Computed values

Calculations on Co2Ni2SnGe (P3m1) with PBEsol yield a net spin moment of 0.04 μB per atom.

Calculations on RbCo₂Ta₃O₁₀ (#123) with PBE+U yield a net spin moment of 0.38 μB per atom.

With PBE+U, we obtain for AgPtFeF₆ (#163) a net spin moment of 0.33 μB per atom.

Calculations on Mn₃ZnF₈ (#111) (uniaxially strained by +1.2% along [001]) with PBEsol yield a net spin moment of 0.42 μB per atom.

With optB88-vdW, we obtain for Cu₂MnSn (#63) (-2.25% biaxial strain parallel to (100)) a net spin moment of 0.86 μB per atom. Measurements on unstrained Cu2MnSn (Fm-3m) find a net moment of 1.03 μB/atom.

Calculations on VSiCSn (#156) with LDA yield a net spin moment of 0.33 μB per atom.

With PBEsol, we obtain for Lu₃Mn₃Ga₂Si (#174) (-1% biaxial strain parallel to (0001)) a net spin moment of 0.85 μB per atom.

Calculations on half-Heusler MnPtSn (#216) with LAK yield a net spin moment of 1.24 μB per atom. Experiment gives it a saturation moment per atom of 1.17 μB (C1b).